Computed values

Task: estimate the PBEsol result for antifluorite Na2S (Fm-3m).
Answer: shear modulus (Hill average) 18.52 GPa, Young's modulus (Hill average) 45.99 GPa, elastic constant C11 55.83 GPa, elastic constant C12 16.56 GPa, elastic constant C44 17.82 GPa and highest zone-centre vibration of the computed cell 246.5 cm⁻¹
When Na2S (Fm-3m) is measured, the C11 is 81.4 GPa (antifluorite), the C12 is 33.4 GPa (antifluorite) and the C44 is 21.3 GPa (antifluorite).

Q: What does r²SCAN give for LiGaO2 (I41/amd) (on the lattice of LiInO2)?
A: The mean distance to the nearest neighbour is 2.024 Å and the mean distance from the Ga site to its 6 nearest neighbours is 2.119 Å.

Q: What does PET-OMAD-S+D3(BJ) (machine-learned potential) give for B1 strontium sulfide?
A: The volume is 25.6 Å³/atom.
In the lab, it shows a volume of 27.26 Å³/atom (diffraction).

Task: estimate the PBEsol result for osmium (P6_3/mmc) (at 1.5 GPa).
Answer: bulk modulus 442 GPa
Measurements on Os (hcp, P63/mmc) at ambient pressure find a bulk modulus of 418 GPa.

Q: What does EAM (force field) give for gold?
A: The shear modulus (Hill average) is 27.53 GPa, the Young's modulus (Hill average) is 78.30 GPa, the elastic constant C11 is 186.5 GPa, the elastic constant C12 is 157.5 GPa, the elastic constant C44 is 42.21 GPa and the Poisson's ratio (Hill average) is 0.422.
Experiment gives it a shear modulus of 28 GPa (hard), a Young's modulus of 79 GPa, a C11 of 186 GPa (single crystal, 298 K, adiabatic), a C12 of 157 GPa (fcc, single crystal, 298 K), a C44 of 42 GPa (fcc) and a Poisson's ratio of 0.42 (hard drawn).

Q: What does LDA give for KNa3I4 (Pm-3m)?
A: The computed band gap is 3.26 eV.

Q: What does r²SCAN give for trinickel silicide (Pm-3m) (remark: doubtful)?
A: The density of states within about 0.2 eV of the Fermi level is 0.467 states/eV per atom.

Q: What does r²SCAN give for ZrWN (P3m1)?
A: The bulk modulus is 245 GPa.

Q: What does LDA give for TiWIrAl (F-43m)?
A: The computed band gap is 0.00 eV.

Task: estimate the LDA result for rock salt strontium oxide (Fm-3m).
Answer: hole mass (harmonic mean over directions) 0.807 m_e

Task: estimate the PBEsol result for SiTiC (Cmmm).
Answer: density 4.223 g/cm³, mean distance to the nearest neighbour 1.964 Å, lattice constant a 6.490 Å, lattice constant b 7.092 Å, lattice constant c 3.006 Å and mean distance from the Si site to its 3 nearest neighbours 1.979 Å

Q: What does PBEsol give for ScGaAlN3 (I4mm) (+1.5% shear strain between [110] and [001])?
A: The computed band gap is 0.70 eV.

Q: What does PBEsol give for cubic sodium selenoantimonate (I-43m) (biaxially strained by +1.5% in the (001) plane)?
A: The lowest optical phonon at the zone centre (negative if imaginary) is 55.38 cm⁻¹.

Q: What does PET-OMAD-S (machine-learned potential) give for BeZnS2 (P3m1) (+3% uniaxial strain along [0001])?
A: The energy relative to the unstrained cell is 7.775 meV/atom and the uniaxial stress, positive in tension is 4.914 GPa.

Q: What does PBEsol give for NaLi2P (Fm-3m)?
A: The elastic constant C44 is 34.07 GPa, the Poisson's ratio (Hill average) is 0.203, the longitudinal speed of sound in a polycrystal is 6.539 km/s, the transverse speed of sound in a polycrystal is 3.993 km/s and the elastic Debye temperature is 533.1 K.

Q: What does r²SCAN give for dihafnium silicide (I4/mcm)?
A: The volume is 18.5 Å³/atom.